| Crystal | Symmetry | System | Theory | Calculated smallest valence-to-conduction band gap at the same k-point [eV] | experiment |
|---|---|---|---|---|---|
| CaSO4 (calcium sulphate) | F-43m | - | PBEsol0 | 7.511 | - |
| 2H-SiC | P63mc | at 5 GPa | GW (G0W0 from PBE) | 5.011 | SiC (3C, F-43m) at ambient pressure: smallest direct gap 5.8 eV (X5v-X1c critical point transition, assigned with band calculation, reflectivity) |
| SiO2 | C2/c | -2.25% uniaxial strain along [100] | HSE06@PBE | 7.656 | unstrained SiO2 (P42/mnm): optical gap 8.75 eV (single crystal, 290 K, optical absorption threshold) |
| β-trilithium phosphate | - | - | DFT (LDA) | 6.080 | Li3PO4 (Pnma): optical gap 8.37 eV (single crystal, 78 K, optical absorption edge at K = 100 cm-1) |
| KLaHf2O6 | P4/mmm | - | HSE06@PBE | 5.466 | - |
| ordered Hf0.25Ti0.75O2 | I-42m | cell parameters taken from HfZr3O8 | HSEsol | 3.641 | - |
| ordered Mg0.25Cd0.75S0.375Se0.625 | Cm | -2% (001) biaxial strain | DFT-r2SCAN | 1.455 | - |
| wurtzite germanium carbide | P6_3mc | at a pressure of 3 GPa | GW (G0W0 from PBEsol) | 4.073 | - |
| Zr2TiGeO8 | Cm | under biaxial strain of +3% in the (100) plane, other dimensions fixed | DFT-r2SCAN | 3.813 | - |
| WTi3Te8 | P-6m2 | - | DFT-HSE06 | 1.041 | - |
| B2SbP | P-4m2 | - | GW (G0W0 from PBE) | 1.177 | - |
| ordered Cd0.5Zn0.5S0.5Se0.5 | P3m1 | cell parameters taken from HgZnSSe | LAK | 1.291 | Cd0.5Zn0.5S0.5Se0.5 (wurtzite, P63mc): band gap 2.43 eV (film, 300 K, optical transmission) |
| zinkosite (anhydrous zinc sulfate) | - | -3% (100) biaxial strain | HSE06@PBE | 6.140 | - |
| Bi2O2Se | I4/mmm | at 4.5 GPa | r2SCAN+D3(BJ) | 1.878 | - |
| ordered InSe0.5S0.5 | P-6m2 | - | DFT-HSE06 | 1.044 | - |
| ordered AlP0.25Sb0.75 | Pmm2 | - | HSE06@PBE | 1.243 | - |